DFT results

With PBEsol, we obtain for hexagonal Mn₂SeTe (P6̄m2, hexagonal) (remark: not the ground state) an average volume per atom of 19.3 Å³/atom.

Calculations on trigonal TiSnS₄ (P3m1, trigonal) (+1% biaxial strain in the (0001) plane) with MACE-MPA-0+D3(BJ) (machine-learned potential) yield an average volume per atom of 20.9 Å³/atom.

Calculations on a two-dimensional structure of MnFeP₂O₆ with optB86b-vdW (remark: doubtful: the smearing may have much effect on the result) yield a net magnetization of 0.91 μB/atom.

Calculations on orthorhombic Ba₂Sn (Pnma, orthorhombic) (+1.5% uniaxial strain along [001]) with PBE yield a longest Ba–neighbour distance in the first coordination sphere of 3.764 Å and a mean lateral strain ε_lat of -0.513 %.

Calculations on orthorhombic SnGe₃O₈ (Cmmm, orthorhombic) (-1.5% uniaxial strain along [001]) with PBEsol yield a computed lowest direct bandgap of 0.698 eV.

Calculations on hexagonal WMoS₄ (P6̄m2, hexagonal) (on the lattice of WMoSe4) with HSEsol yield a computed band gap of 0.76 eV. In the lab, unstrained WMoS4 (alloy, P63/mmc) shows a band gap of 1.4 eV (photoluminescence at ambient conditions).

With PBEsol, we obtain for orthorhombic Ca₃In₂As₄ (Pnnm, orthorhombic) a cell parameter a of 6.517 Å, a unit-cell edge length b of 16.04 Å, a unit-cell edge length c of 4.326 Å, a crystal density of 4.771 g/cc, an average distance from each atom to its closest neighbor of 2.755 Å and a minimum first-shell distance around As of 2.646 Å. Measurements on it find a = 6.595 Å (crystal structure determination, on the paper's own axes). Measurements on Ca3In2As4 (orthorhombic) find a density of 4.69 g/cm³ (calculated from X-ray cell).

With GW (G0W0@PBE), we obtain for orthorhombic Pb₂HfTiO₆ (Pmm2, orthorhombic) a computed lowest direct bandgap of 3.655 eV.

With PBEsol, we obtain for thortveitite-type cadmium pyroarsenate (C2/m, monoclinic) an average volume per atom of 14.0 Å³/atom. Measurements on Cd2As2O7 (C2/m) find a volume of 13.55 Å³/atom (293 K, diffraction).

Calculations on MnZnOS (P3m1) with PBE (remark: without LO-TO splitting) yield a maximum zone-center phonon frequency (no LO-TO splitting) of 428 cm-1.

With PBEsol, we obtain for InGaP2 (Pmn21) (-2% uniaxial strain along [100]) a computed lowest direct bandgap of 0.907 eV. Experimentally, unstrained InGaP2 (alloy, F-43m) has a band gap of 1.9 eV (295 K).

Calculations on hexagonal Sr₃CrN₃ (P6₃/m, hexagonal) with vdW-DF-cx yield a near-Fermi-level density of states (DOS, window half-width ≈ 0.4 eV) of 0.275 states/eV per atom.

Calculations on layered perovskite Sr2RuO4 (I4/mmm) (-4.5% biaxial strain in the (001) plane) with PW91 yield a near-Fermi-level density of states (DOS, window half-width ≈ 0.2 eV) of 0.341 states/eV per atom.

Calculations on rhombohedral scandium aluminate (ScAlO₃) (R32, rhombohedral) (-1.2% uniaxial strain along [0001]) with PBE yield an average volume per atom of 10.3 Å³/atom. Experiment gives unstrained ScAlO3 (Pnma) a volume of 9.30 Å³/atom (283 K, diffraction).

With PBE, we obtain for a two-dimensional structure of Sb₂Se₂Te (remark: without LO-TO splitting) a maximum zone-center phonon frequency (no LO-TO splitting) of 190 cm-1.

With PBEsol, we obtain for monoclinic Ti₃TaSi₈ (Cm, monoclinic) (+3.6% uniaxial strain along [010]) a longest Ta–neighbour distance in the first coordination sphere of 2.830 Å and a mean lateral strain ε_lat of -0.952 %.

With PBE, we obtain for MnNi3C3 (Pnma) an average volume per atom of 9.6 Å³/atom.

Calculations on orthorhombic lithium manganese phosphate (LiMnPO₄) (Pnma, orthorhombic) with PBEsol (remark: not the ground state; doubtful) yield an average electron effective mass of 5.07 m_e.

Calculations on tetragonal Ba₂ZrPbO₆ (P4/mmm, tetragonal) with MACE-MPA-0+D3(BJ) (machine-learned potential) yield an average volume per atom of 15.6 Å³/atom.

With PET-OMat-S (machine-learned potential), we obtain for Cu3Au-type VPt₃ (-1.5% biaxial strain in the (111) plane) an energy relative to the unstrained structure of 9.894 meV/atom and a mean in-plane normal stress in the tension-positive convention of -7.466 GPa.

With SevenNet-l3i5 (machine-learned potential), we obtain for orthorhombic Fe₃NiB₄ (Imm2, orthorhombic) (-1.2% biaxial strain in the (010) plane) an energy relative to the unstrained structure of 2.008 meV/atom and a mean in-plane normal stress in the tension-positive convention of -3.510 GPa.

With PBEsol, we obtain for cubic lanthanum cobaltite (Pm3̄m, cubic) an average volume per atom of 10.8 Å³/atom. Experiment gives it a volume of 11.15 Å³/atom (diffraction).

Calculations on monoclinic VNiGeSi (Pm, monoclinic) with PBEsol yield a V-site bond length averaged over the 10 nearest neighbours of 2.599 Å.

Calculations on BiSbS2 (P3m1) with PBE+D3(BJ) yield a cell parameter a of 4.050 Å, a unit-cell edge length c of 21.69 Å, a crystal density of 6.385 g/cc, an average distance from each atom to its closest neighbor of 2.784 Å, a minimum first-shell distance around S of 2.714 Å and a longest S–neighbour distance in the first coordination sphere of 2.982 Å.

With PBE, we obtain for TaWN2 (P3m1) an average volume per atom of 12.6 Å³/atom.

Calculations on TaV2Ga2 (P4/mbm) with PBE yield a net magnetization of 0.00 μB/atom.

With PBEsol, we obtain for lanthanum zirconate pyrochlore (-2.4% uniaxial strain along [001], other dimensions held) an average electron effective mass of 0.96 m_e.

With GLLB-SC, we obtain for hexagonal HgZnS₂ (P6₃mc, hexagonal) a m_h* (harmonic average over directions) of 0.323 m_e.

Calculations on trigonal GeSi₃ (P3m1, trigonal) with r2SCAN yield a lowest zone-center optical phonon frequency (negative if imaginary) of 69.59 cm-1.

Calculations on cubic titanium orthosilicate (TiSiO₄) (F4̄3m, cubic) (on the lattice of GeSiO4) with TASK yield an average electron effective mass of 3.34 m_e.

With LDA, we obtain for trigonal Pb₃P₂As₄Cl₄ (P3m1, trigonal) (at 6 GPa) (remark: doubtful) a near-Fermi-level density of states (DOS, window half-width ≈ 0.4 eV) of 0.217 states/eV per atom.

With non-SCC DFTB (tight binding), we obtain for α-quartz silica (at 10 GPa) an average volume per atom of 10.2 Å³/atom. Experimentally, SiO2 (P3221) at ambient pressure has a volume of 12.54 Å³/atom (diffraction).